Computed values

Within AM05, zirconium substituting for titanium (Zr_Ti) in TiMo2 [Fmmm] (25% Zr) is found to have a DOS near E_F (about ±0.4 eV) of 0.937 states/eV per atom.
Br substituting for Te in CdHgSeTe [Pmm2] (25% Br) was studied in r2SCAN, where its calculated HOMO-LUMO gap equals 0.000 eV.
Within LDA, a (110) slab of NaCl-type hafnium carbide (11.3 Å film) is found to have a specific surface energy of 4.09 J m-2. When HfC (phase not stated) is measured, the mean surface energy is 2.13 J/m² (1723 K, multiphase equilibrium).
Within PBE, Sr2NbTiO6 [P4/mmm] is found to have a DOS near E_F (about ±0.4 eV) of 0.210 states/eV per atom.
Fe substituting for Zn (site 1 of 5) in CdZn5O6 [P3m1] (1 in 15) was studied in r2SCAN (remark: doubtful: the moment doesn't fit the electron count, so bands are partly filled on this k-mesh), where its total spin magnetic moment of the cell equals 4.6 Bohr magnetons and its maximum atom-resolved spin moment equals 3.591 Bohr magnetons.
Within PBEsol, antimony substituting for selenium (Sb_Se) (next to 2 Ta and 1 Zr) in a sheet of HfZrTaSe6 (1 in 18) is found to have an energy of substitution of 1.83 eV.
Within PBEsol, ruthenium substituting for aluminum (Ru_Al) in B2 cobalt aluminide [Pm-3m] (1 in 16) is found to have a lattice parameter along the a axis of 2.833 Å, an average bond length at the dopant site (8 nearest neighbors) of 2.464 Å and a change in average atomic volume of 1.096 %.
Within r2SCAN, HfO2 (hafnia) [C2/m] is found to have a calculated minimum direct energy gap of 5.796 eV. In experiments on HfO2 (monoclinic, P21/c), the smallest direct gap is 5.61 eV (powder, 300 K, diffuse reflectance).
Within r2SCAN, Sn3SiGe2C2 [Cmm2] is found to have a volume per atom of 19.8 Å³/atom.
A (010) slab of GeC5Si2 [Cm] (4.5 Å film) was studied in r2SCAN, where its vacuum work function equals 5.26 eV.
A (11-20) slab of ordered CdS0.5Se0.5 [P3m1] (8.6 Å film) was studied in Stillinger-Weber (force field), where its specific surface energy equals 0.84 J m-2.
A neutral tin interstitial (Sn_i) in AuSn2 [Fm-3m] (24-atom cell, Sn-rich) was studied in PBEsol, where its E_form equals 1.43 eV.
The (11-20) surface of Cd2SeTe [P3m1] (6.8 Å film) was studied in PBE, where its specific surface energy equals 0.20 J m-2.
Within PBE, arsenic substituting for selenium (As_Se) (site 3 of 3) in WMoSSe3 [P3m1] (under -2% of biaxial strain in the (0001) plane, 1 in 12) (remark: doubtful: it includes the strain energy of another functional's geometry) is found to have an energy of substitution of 1.59 eV.
Within r2SCAN, Sr3ZrTiRuO9 [P3m1] is found to have a DOS near E_F (about ±0.4 eV) of 0.161 states/eV per atom, a spin polarization P close to the Fermi level of -99.16 % and a maximum atom-resolved spin moment of 1.113 Bohr magnetons.
TiGe2O6 [C2] was studied in MACE-MPA-0 (machine-learned potential), where its Voigt–Reuss–Hill shear modulus equals 19.80 GPa, its E_Hill equals 46.78 GPa, its frequency of the highest optical mode at Γ in the computed cell equals 862.0 cm⁻¹, its E_mix (ref. GeO2 and TiO2, both P3221) equals -8.201 meV/atom, its isotropic Poisson ratio (VRH) equals 0.181 and its longitudinal acoustic velocity (polycrystalline average) equals 3.946 km s⁻¹.
Within PBEsol, Re2RuPtSi2 [Pmn21] is found to have a lattice parameter along the a axis of 3.943 Å, a lattice constant b of 5.851 Å, a c of 7.091 Å, a density ρ of 14.71 g/cc, an avg. NN distance r_NN of 2.356 Å and a minimum atomic pair distance r_min of 2.321 Å.
Within PBE+D3(BJ), a sheet of TiVS4 [P2/m] (1 layer) (remark: doubtful) is found to have a spin polarization P close to the Fermi level of 29.16 % and a maximum atom-resolved spin moment of 0.476 Bohr magnetons.
Within PBEsol, carbon substituting for nitrogen (C_N) (next to 1 Si) in ZnSiN2 (zinc silicon nitride) [P3m1] (under +3.6% of biaxial strain in the (0001) plane (on the ordered crystal's own axes), 1 in 18) (remark: doubtful: the moment doesn't fit the electron count, so bands are partly filled on this k-mesh) is found to have a total spin magnetic moment of the cell of 0.778 Bohr magnetons and a maximum atom-resolved spin moment of 0.160 Bohr magnetons.
Within PBE, chlorine substituting for selenium (Cl_Se) (next to 2 Hf and 1 Ti) in a sheet of ordered Hf0.5Ti0.5Se2 (12.5% Cl) (remark: doubtful) is found to have a DOS near E_F (about ±0.4 eV) of 0.365 states/eV per atom.
ordered CdSe0.75S0.25 [P-43m] was studied in PBE, where its volume per atom equals 28.9 Å³/atom.
Within PBEsol, a neutral oxygen vacancy (V_O) (site 1 of 2) in ordered Ge0.5Si0.5O2 [C2221] (24-atom cell) is found to have a mean outward displacement of first-shell atoms from the defect site of -0.283 Å and a maximum atomic displacement in the host lattice of 0.474 Å.
A (110) slab of YAlSi [Cmcm] (3.7 Å film) was studied in LDA, where its vacuum work function equals 3.41 eV.
A (10-10) slab of ordered CsCl0.5Br0.5 [R-3m] (7.4 Å film) was studied in r2SCAN+SOC (remark: doubtful: it includes the strain energy of another functional's geometry), where its specific surface energy equals 0.20 J m-2.